DFT results

Calculations on trigonal HfSSe (space group #156) with PBE+D3(BJ) yield a lowest optical-branch frequency at the BZ center (negative for an imaginary mode) of 110.8 1/cm.
With r2SCAN0, we obtain for trigonal MgZn2S3 (magnesium zinc sulfide) (space group #156) a calculated Eg of 4.46 eV.
Calculations on tetragonal SrCu2Ge2 (strontium copper germanide) (space group #139) with GGA-PBE yield a formation energy from the elements of -0.38 eV/atom.
Calculations on trigonal SiC2 (space group #164) (+1% biaxial strain in the (0001) plane, other dimensions held) with Tersoff (force field) (remark: without LO-TO splitting) yield a highest optical phonon frequency at Γ of 2649 1/cm.
Calculations on monoclinic ScLuF6 (scandium lutetium fluoride) (space group #10) with GGA-PBE (remark: doubtful) yield a me* of 3.22 m_e.
With LDA, we obtain for B2 IrAl a bulk modulus of 260 GPa.
Calculations on orthorhombic AgCu3O2 (silver copper oxide) (space group #64) with GGA-PBEsol (remark: doubtful) yield a b lattice parameter of 6.848 Å and a cell parameter along the c axis of 8.463 Å.
Experiment gives NbN (hexagonal epsilon-NbN, P63/mmc) a shear modulus of 200.5 GPa (ceramic, 300 K, ultrasonic interferometry). Experiment gives NbN (hexagonal) a Young's modulus of 480 GPa. Calculations on δ′-NbN with r²SCAN yield a density of states within about 0.2 eV of the Fermi energy of 0.174 states/eV per atom, an average electron speed at the Fermi level of 4.574 10⁵ m/s, an arithmetic mean of the Voigt and Reuss shear moduli of 212.9 GPa, an E_VRH of 526.7 GPa, an elastic stiffness coefficient c11 of 617.1 GPa and an elastic stiffness coefficient c12 of 223.3 GPa.
With GGA-PBEsol, we obtain for monoclinic RuNiGeSi (space group #11) (+1.5% biaxial strain in the (010) plane) a density of states within about 0.2 eV of the Fermi energy of 0.389 states/eV per atom, a strain energy of 6.584 meV atom⁻¹ and an average in-plane stress (tensile positive) of 4.918 GPa.
Calculations on hexagonal Hf4ZnPbC2 (hafnium zinc lead carbide) (space group #187) with GGA-PBE yield a theoretical density of 12.05 g/cc, a nearest-neighbor distance averaged over all atoms of 2.478 Å, a unit cell dimension a of 3.330 Å, a cell parameter along the c axis of 14.51 Å and an average distance from the Hf site to its 3 nearest neighbors of 2.283 Å.
With LDA+SOC, we obtain for In6GaSb (space group P-6m2) (remark: doubtful: it includes the strain energy of another functional's geometry) a formation energy from the elements of 0.09 eV/atom.
With r2SCAN+SOC, we obtain for rhombohedral ZrNbC2 (zirconium niobium carbide) (space group #166) a calculated Eg of 0.00 eV.
With MACE-MPA-0+D3(BJ) (machine-learned potential), we obtain for trigonal In6P3As2Sb (space group #156) an atomic volume of 28.1 Å³ per atom.
Calculations on hexagonal Nb2GeAs (space group #194) with MACE-MPA-0 (machine-learned potential) (remark: doubtful: it relaxed to a cell whose proportions differ from the given one's by over 8%) yield an atomic volume of 18.0 Å³ per atom.
With PET-OMat-S (machine-learned potential), we obtain for trigonal InGaN2 (indium gallium nitride) (space group #156) (-1% biaxial strain in the (0001) plane) an atomic volume of 13.7 Å³ per atom.
With r²SCAN, we obtain for trigonal Pd-In compound PdIn (space group #164) a theoretical density of 9.385 g/cc, a nearest-neighbor distance averaged over all atoms of 2.680 Å, a unit cell dimension a of 3.262 Å, a cell parameter along the c axis of 8.497 Å and an average distance from the Pd site to its 6 nearest neighbors of 2.732 Å.